DFT results

Crystal	Symmetry	System	Method	Remark	Result	experimental value
La2Ni2Au3	C2/m	-	MACE-MPA-0 (machine-learned potential)	-	Voigt–Reuss–Hill shear modulus 27.53 GPa; E_VRH 74.62 GPa; ν_VRH 0.355; polycrystalline longitudinal elastic wave velocity vl 3.275 km/s; shear sound speed (polycrystalline) 1.552 km/s; elastic-constant Debye temperature TD 190.1 K	-
C4N5S3	P-1	-2% strain applied along the [010] axis	HSE06+D3(BJ)	-	calculated bandgap energy 0.00 eV	-
GeSiC	P-3m1	-	GFN1-xTB (tight binding)	-	density of states within about 0.2 eV of the Fermi energy 0.232 states/eV per atom	-
TaTiMoPd	P4mm	applied [100]–[001] shear of +3%	HSE	-	density of states within about 0.2 eV of the Fermi energy 0.479 states/eV per atom; average band velocity magnitude at EF 4.971 10⁵ m/s	-
UAl2	Fd-3m	+3% strain applied along the [001] axis	GGA-PBEsol	-	atomic volume 18.8 Å³/atom	-
V2Re2Mo3	C2/m	-	GGA-PBEsol	-	enthalpy of formation -0.14 eV/atom	-
pseudobrookite-type Al2TiO5	-	+2% strain applied along the [001] axis	rigid-ion Morse (force field)	doubtful: it relaxed to a cell whose proportions differ from the given one's by over 8%	elastic strain energy 2.009 meV atom⁻¹; tension-positive uniaxial stress 3.060 GPa	-
Hf2Zr2Al3	P6/mmm	-1% biaxial strain parallel to (0001)	MACE-MPA-0 (machine-learned potential)	-	atomic volume 19.2 Å³/atom	-
PbMn2F6	P-31m	spins alternating (0001) planes	GGA-PBEsol	-	atomic volume 15.3 Å³/atom	-
WMo3S2Se6	P3m1	-	rev-vdW-DF2	-	atomic volume 19.8 Å³/atom	-
La2SiO5	C2/c	-1.5% biaxial strain parallel to (001)	HSE12s	-	calculated bandgap energy 5.80 eV	La2SiO5 (P21/c): optical gap 4.94 eV (undoped, indirect Tauc plot, diffuse reflectance)
spinel Ni2GeO4	-	-1.5% strain applied along the [110] axis	GGA-PBEsol	-	atomic volume 9.8 Å³/atom	-
PtZrSe3Te	Pm	-0.75% strain applied along the [001] axis	rev-vdW-DF2	-	density of states within about 0.2 eV of the Fermi energy 0.215 states/eV per atom; elastic strain energy 0.343 meV atom⁻¹; tension-positive uniaxial stress -0.596 GPa	-
MoO3	Cmcm	-	optB86b-vdW+U	-	calculated lowest direct bandgap 1.315 eV	MoO3 (orthorhombic alpha-MoO3, Pnma): smallest direct gap 3.2 eV (nanostructure, diffuse reflectance spectroscopy)
FeH3	Pm-3m	-	MACE-MPA-0 (machine-learned potential)	-	bulk modulus B 222 GPa	-
Mn3B4	Immm	at 4 GPa	v2-sregTM	-	calculated bandgap energy 0.00 eV	Mn3B4 (Immm) at ambient pressure: band gap 0 eV (metallic, no gap)
Cs2TeO4	I4/mmm	-	LMBJ	-	hole effective mass (harmonic mean over directions) 2.029 m0	-
ZnCdHg4Se2Te4	C2	-	DFT-LDA	-	calculated lowest direct bandgap 1.197 eV	-
CoPd2IrGe8	C2	at 6 GPa	r²SCAN	-	density of states within about 0.4 eV of the Fermi energy 0.272 states/eV per atom	-
Mn2V2O7	C2/c	-	PET-OMat-S (machine-learned potential)	-	lowest optical phonon frequency at Γ (imaginary shown as negative) 72.07 1/cm	-
L11 PtCu	R-3m	-1% uniaxial strain along [11-20]	r²SCAN	-	calculated bandgap energy 0.00 eV	-
Zn2CdPb4STe6	Cm	-	GGA-PBEsol	-	atomic volume 30.3 Å³/atom	-
Pb2TiSiO6	P4/mmm	-	r²SCAN	-	calculated bandgap energy 1.27 eV	-
Ni5Cu4Sn2Sb	P3m1	-	DFT-LDA	-	calculated bandgap energy 0.00 eV	-